* Ge3Si [R3m]: revTPSS calculated smallest valence-to-conduction band gap at the same k-point 0.289 eV
* Hf5Zr2C7 [I4/mmm], -3% biaxial strain in the (001) plane: GGA-PBEsol unit-cell parameter a 3.172 angstrom, lattice parameter c 32.75 angstrom, calculated density 11.68 g/cm^3, mean nearest-neighbour distance 2.243 angstrom, minimum first-shell coordination distance d_min of C 2.243 angstrom, maximum first-shell bond length around carbon 2.354 angstrom
* ScSnGeSbSe5 [P3m1], -2% biaxial strain in the (0001) plane: rVV10 calculated VBM–CBM gap 0.25 eV
* α-Si3N4 [P31c], +1% biaxial strain in the (0001) plane: GGA-PBEsol E(ε) − E(0) 2.993 meV atom⁻¹, ⟨σ_∥⟩ (tension positive) 4.694 GPa
* Re2Al [I4/mmm]: GGA-PBEsol volume per atom 14.1 Å³/atom
* rock salt MgO, -1.5% uniaxial strain along [111]: LDA harmonic mean of the directional hole effective masses 0.861 mₑ, E(ε) − E(0) 2.371 meV atom⁻¹, σ_uniaxial (tensile > 0) -5.293 GPa
* wurtzite InP: GFN1-xTB (tight binding) volume per atom 26.7 Å³/atom [expt.: InP (F-43m): volume 25.41 Å³/atom (diffraction)]
* In4GaP3As2 [R3m], -1.2% biaxial strain in the (0001) plane: GGA-PBEsol volume per atom 25.0 Å³/atom